HgNiAs [P4/nmm], at 1.5 GPa by PET-OMAD-S (machine-learned potential) -> cell volume per atom 16.6 A^3/atom
HfGe3O8 [P2/m] by DFT (PBE) -> cell volume per atom 10.5 A^3/atom
MgZn3S4 [P3m1], -0.75% biaxial strain in the (0001) plane by PET-OMat-S (machine-learned potential) -> cell volume per atom 20.7 A^3/atom
PbCu2Ag [#216] by DFT (PBE) -> cell volume per atom 17.7 A^3/atom
ordered Mg0.5Zn0.5Se [#8] by DFT (PBEsol) -> cell volume per atom 24.3 A^3/atom
MoSeTe [#187] by rev-vdW-DF2 -> cell volume per atom 22.8 A^3/atom
Na3Sb [#25], at 2 GPa by DFT (PBEsol) -> cell volume per atom 25.4 A^3/atom; vs experimental value: Na3Sb (P63/mmc) at ambient pressure: volume = 29.48 Å³/atom (diffraction)
Hf2VN3 [P-3m1] by DFT (PBEsol) -> cell volume per atom 10.4 A^3/atom
ordered PdGe0.5Si0.5 [#4] by DFT (PBEsol) -> cell volume per atom 14.9 A^3/atom
ordered Cd0.25Hg0.25Zn0.5S [#156] by Stillinger-Weber (force field) -> cell volume per atom 22.2 A^3/atom
TaTi [#65], +2.4% uniaxial strain along [100] by DFT (PBE) -> cell volume per atom 17.7 A^3/atom
Ag2Cu3NiSn2 [R3m], at 1.5 GPa by DFT (r2SCAN) -> cell volume per atom 15.3 A^3/atom
ordered Sc0.75In0.25N [#65], -2.4% biaxial strain in the (001) plane by DFT (PBE) -> cell volume per atom 11.5 A^3/atom
CoRuSi4 [#123] by DFT (PBEsol) -> cell volume per atom 13.6 A^3/atom
Ga2InScSe6 [#146] by DFT (PBEsol) -> cell volume per atom 22.9 A^3/atom
ordered Ba0.5Sr0.5TiO3 [#225], +3% biaxial strain in the (111) plane by rigid-ion Morse (force field) -> cell volume per atom 13.0 A^3/atom
AlGaIn4As6 [#8], at 3 GPa by MACE-MPA-0 (machine-learned potential) -> cell volume per atom 26.3 A^3/atom
beta-HGaO2 [#31] by PET-OMat-S (machine-learned potential) -> cell volume per atom 8.3 A^3/atom; vs experimental value: HGaO2 (Pnma): volume = 8.21 Å³/atom (303 K, diffraction)
CrWS2Se2 [#156], -3% biaxial strain in the (0001) plane by PBE+D3(BJ) -> cell volume per atom 16.9 A^3/atom
Mg4Se3S [P-43m] by PBE+D3(BJ)+U -> cell volume per atom 24.9 A^3/atom
MnTi2O4 [Imm2] by PET-OMat-S (machine-learned potential) -> cell volume per atom 11.6 A^3/atom
NdNaS2 [#166] by PET-OMat-S+D3(BJ) (machine-learned potential) -> cell volume per atom 23.5 A^3/atom
Hf2N [#136], +1.2% biaxial strain in the (110) plane by PET-OMat-S (machine-learned potential) -> cell volume per atom 15.7 A^3/atom
tetra-auricupride (CuAu), -0.5% biaxial strain in the (001) plane by DFT-LDA -> cell volume per atom 13.8 A^3/atom; vs experimental value: unstrained CuAu (P4/mmm): volume = 14.39 Å³/atom (diffraction)
ordered CoTiSi0.5Ge0.5 [#187] by DFT (PBE) -> cell volume per atom 13.7 A^3/atom
Pt3Zn3Sn2 [Pmm2], -2.4% uniaxial strain along [100] by PET-OMat-S (machine-learned potential) -> cell volume per atom 17.8 A^3/atom
Ag3LiCl2Br2 [#99], -2% uniaxial strain along [100] by GFN1-xTB (tight binding) -> cell volume per atom 22.3 A^3/atom
ordered CsSnCl1.5Br1.5 [#25], -1.2% biaxial strain in the (001) plane by PET-OMAD-S (machine-learned potential) -> cell volume per atom 35.4 A^3/atom
ordered PbS0.5Se0.5 [#166] by DFT (PBEsol) -> cell volume per atom 27.0 A^3/atom
Pb3ZrTi2O9 [Pm], -1.5% uniaxial strain along [010] by DFT (r2SCAN) -> cell volume per atom 13.6 A^3/atom
Ba3ZrTi2O9 [P4/mmm], +1.5% biaxial strain in the (100) plane by rigid-ion Morse (force field) -> cell volume per atom 13.8 A^3/atom
rock salt ScSb [#225] by PET-OMAD-S (machine-learned potential) -> cell volume per atom 24.4 A^3/atom; vs experimental value: volume = 25.14 Å³/atom (diffraction)